When LaTaO4 (P21/c) is measured, the highest zone-centre phonon is 832 cm⁻¹ (polycrystal, 97.5% dense, infrared reflectivity fit). When LaTaO4 (space group P-4m2) is calculated with DFT (LDA) (remark: without LO-TO splitting), the highest zone-center phonon is 667 cm⁻¹.

When a 2D sheet of nickelous chloride (-1.2% biaxial strain in its plane) is calculated with DFT-r2SCAN (remark: without LO-TO splitting), the highest zone-center phonon is 295 cm⁻¹.

When orthorhombic Co7Rh (space group Amm2, No. 38) is calculated with MACE-MPA-0 (machine-learned potential) (remark: without LO-TO splitting), the highest zone-center phonon is 248 cm⁻¹.

Measurements on AlN (F-43m) find a highest zone-centre phonon of 646 cm⁻¹ (film, infrared spectroscopic ellipsometry). We ran DFT (LDA) on zinc-blende aluminium nitride (remark: without LO-TO splitting) and found that its highest zone-center phonon is 666 cm⁻¹.

When monoclinic SbTaS4 (space group Cm, No. 8) is calculated with DFT (LDA) (remark: without LO-TO splitting), the highest zone-center phonon is 376 cm⁻¹.

We ran GFN1-xTB (tight binding) on trigonal NbMoSSe3 (space group P3m1, No. 156) (remark: without LO-TO splitting) and found that its highest zone-center phonon is 350 cm⁻¹.

When orthorhombic KLaHf2O6 (space group Amm2, No. 38) is calculated with SevenNet-0+D3(BJ) (machine-learned potential) (remark: without LO-TO splitting), the highest zone-center phonon is 766 cm⁻¹.

Measurements on unstrained ZnS (F-43m) find a highest zone-centre phonon of 278 cm⁻¹ (at 16 K, by Raman scattering). We ran PBE+D3(BJ) on cubic zinc monosulfide (space group F-43m, No. 216) (on the lattice of ZnSe) (remark: without LO-TO splitting) and found that its highest zone-center phonon is 207 cm⁻¹.

Experimentally, unstrained BaTiO3 (P4mm) has a highest zone-centre phonon of 515 cm⁻¹ (single crystal, Raman). When cubic BaTiO3 (space group Pm-3m) (-0.8% uniaxial strain along [110]) is calculated with DFT-PBE (remark: without LO-TO splitting), the highest zone-center phonon is 460 cm⁻¹.

As measured, Cs2NaScCl6 (Fm-3m) has a highest zone-centre phonon of 294 cm⁻¹ (Raman spectroscopy). We ran DFT-PBEsol on elpasolite cesium sodium scandium chloride (remark: without LO-TO splitting) and found that its highest zone-center phonon is 298 cm⁻¹.

Experimentally, unstrained AuAgTe4 (P2/c) has a highest zone-centre phonon of 158 cm⁻¹ (300 K, polarized Raman). We ran DFT-PBEsol on sylvanite (AuAgTe4) (+1.5% uniaxial strain along [010], other dimensions held) (remark: without LO-TO splitting) and found that its highest zone-center phonon is 170 cm⁻¹.

When LiAgB2C2 (space group P-3m1) is calculated with DFT-r2SCAN (remark: without LO-TO splitting), the highest zone-center phonon is 1123 cm⁻¹.